[GW (G0W0@r2SCAN)] Sr₂SiO₄ (strontium orthosilicate) (space group P2₁/m, monoclinic), under 4 GPa pressure: calculated band-gap energy = 7.32 eV
[GW (G0W0@r2SCAN)] beta-beryllium oxide, (110) plane strained biaxially by +2%, remaining dimensions unchanged: calculated band-gap energy = 9.88 eV [experimental value: unstrained BeO (P63mc): band gap 10.59 eV (ground-state structure, not zinc-blende; at Γ)]
[vdW-DF-cx] Al₆TaNb (space group P4/mmm, tetragonal): calculated band-gap energy = 0.00 eV
[SCAN] CuScSi (space group P6̄2m, hexagonal), with the lattice vectors of ScRuSi: calculated band-gap energy = 0.00 eV
[HISS] CuPtPS₂ (space group Cmc2₁, orthorhombic): calculated band-gap energy = 1.25 eV
[optB86b-vdW] Ga₂NAs (space group P4̄m2, tetragonal), [110]–[001] shear strain: +1.5%: calculated band-gap energy = 0.00 eV
[r2SCAN] rock-salt CaO (space group Fm-3m): calculated band-gap energy = 4.20 eV [experimental value: optical gap 6.9 eV (at an unstated temperature)]
[HSE06] Ag2Sc2SeSTe2 (space group P1), on the lattice of Ag2In2SeSTe2: calculated band-gap energy = 2.18 eV
[HSE06] AgSbS₂ (silver antimony sulfide) (space group Pnma, orthorhombic): calculated band-gap energy = 2.03 eV [experimental value: AgSbS2 (miargyrite, monoclinic, Cc): band gap 1.72 eV (powder, diffuse reflectance spectroscopy)]
[BLYP] Ni₂RuW (space group Cmmm, orthorhombic): calculated band-gap energy = 0.00 eV
[PBE0] cubic cesium calcium bromide, under uniaxial strain of +1% in the [001] direction, other dimensions fixed: calculated band-gap energy = 6.36 eV
[HSEsol] rock-salt sodium fluoride (space group Fm3̄m, cubic), (111) plane strained biaxially by +3%, remaining dimensions unchanged: calculated band-gap energy = 8.15 eV [experimental value: unstrained NaF (Fm-3m): band gap 11.5 eV (approximate)]
[rMS-RPBEl] GaAu₂Y₃ (space group P4/mmm, tetragonal), [100] axis strained uniaxially by +0.75%: calculated band-gap energy = 0.00 eV
[HSE06] InSn₂Au (space group I4/mmm, tetragonal): calculated band-gap energy = 0.00 eV
[HSE06] Mg2YSnN (space group P4/mmm): calculated band-gap energy = 0.00 eV
[r2SCAN+SOC] Zr₂Ta₃Sc (space group P6̄2m, hexagonal), with the lattice vectors of ScHf₃Zr₂: calculated band-gap energy = 0.00 eV